Simulation summary

Ti2MoCu (space group Fm-3m, No. 225) | DFT-PBEsol | stiffness matrix element C44 78.28 GPa | ν_VRH 0.326 | aggregate compressional wave velocity VP 5.947 km s⁻¹ | isotropic aggregate VS 3.022 km s⁻¹ | θD^el 413.0 K
Mg2Pd3Sb (space group P-3m1, No. 164), -2.4% biaxial strain in the (0001) plane | DFT-PBEsol | mean atomic volume 16 Å³/atom
BiSbV2O8 (space group P2, No. 3) | DFT-HSE06 (remark: without LO-TO splitting) | ω_max(Γ) 942 cm⁻¹
MgCd2Te3 (space group Cmc21), -2.25% uniaxial strain along [001] | MACE-MPA-0 (machine-learned potential) | mean atomic volume 36 Å³/atom
Al3PAsSb (space group Cm, No. 8) | DFT-r2SCAN | lowest ω_opt(Γ) (< 0 if imaginary) 84.84 cm⁻¹ | average κL at 300 K 36.95 W/m-K | κl,avg (300 K, no isotope scattering) 37.50 W/m-K
AuBO2 (space group I-42d) | DFT-r2SCAN | mean atomic volume 9 Å³/atom
InGa3N4 (space group Amm2, No. 38), +2% biaxial strain in the (001) plane | DFT-r2SCAN | lattice parameter a 3.335 Å | b 6.689 Å | unit-cell parameter c 9.075 Å | volumetric mass density 6.235 g cm⁻³ | average distance from each atom to its closest neighbor 1.982 Å | shortest In nearest-neighbour distance 2.102 Å
TiMoAl (space group P6_3/mmc, No. 194) | SCAN+rVV10 | mean atomic volume 15 Å³/atom
In4NP2As (space group Cm) | DFT-PBEsol | compression modulus 73 GPa
Hf2ZrCN2 (space group Fmmm) | r²SCAN+SOC | density of states N(E) averaged over approximately EF ± 0.4 eV 0.223 states/eV per atom
Mg2Sc2MoWO8 (space group C2/m, No. 12), +0.75% uniaxial strain along [010] | DFT-PBEsol (remark: not the ground state) | mean atomic volume 11 Å³/atom
MnCoNiZn (space group F-43m, No. 216) | HISS (remark: doubtful) | mean atomic volume 13 Å³/atom
Ba2AlNbO6 (space group Fm-3m) | PET-OMAD-S (machine-learned potential) | mean atomic volume 13 Å³/atom
Ir2PtNiAl2 (space group P4mm), on the lattice of Co2PtNiAl2 | r²SCAN+SOC | density of states N(E) averaged over approximately EF ± 0.2 eV 0.586 states/eV per atom
NaScS2O8 (space group P-3m1, No. 164) | DFT (LDA) | mean atomic volume 12 Å³/atom
CaLa2ZrO6 (space group R-3, No. 148) | DFT-PBEsol | theoretical VBM–CBM gap 4.2 eV
In2AlAsSb2 (space group P3m1), +1% biaxial strain in the (0001) plane | DFT-HSE06 | mean atomic volume 31 Å³/atom
CsRbAu2O4 (space group Amm2, No. 38) | DFT-HSE06 | longest Cs bond length in the first coordination shell 3.144 Å
SrPtCuZn (space group R3m), +2.4% uniaxial strain along [1-100], other dimensions held | PET-OMat-S (machine-learned potential) | E_strain 4.513 meV/atom | axial stress under uniaxial loading (tensile positive) 2.685 GPa
K4SeTe (space group R-3m, No. 166) | HLE16 (remark: doubtful) | reciprocal of the direction-averaged inverse hole effective mass 4.030 mₑ
rock-salt CdS (space group Fm-3m, No. 225), +1% uniaxial strain along [111], other dimensions held | DFT-PBEsol (remark: doubtful: the gap is so narrow that the bands may be crossed or inverted) | theoretical VBM–CBM gap 0.1 eV; vs experiment: unstrained CdS (P63mc): band gap = 2.58 eV (at 1.3 K)
InN, +5.4% shear strain between [1-100] and [11-20] | PBEsol on HSE06 bands+SOC | electron mobility (directional average, 300 K) 5622 cm²/(V s); vs experiment: unstrained InN (P63mc): electron mobility = 3300 cm²/(V s)
La2PtCuZn4 (space group Amm2, No. 38) | DFT-PBEsol | density of states N(E) averaged over approximately EF ± 0.2 eV 0.466 states/eV per atom | shear modulus (VRH average) 30.66 GPa | E_VRH 82.07 GPa | ν_VRH 0.339 | aggregate compressional wave velocity VP 3.780 km s⁻¹ | isotropic aggregate VS 1.868 km s⁻¹
In2Al3PAs4 (space group I-4m2, No. 119), +3.6% shear strain between [001] and [100] | DFT (LDA) | E_strain 4.542 meV/atom | shear stress τ 1.700 GPa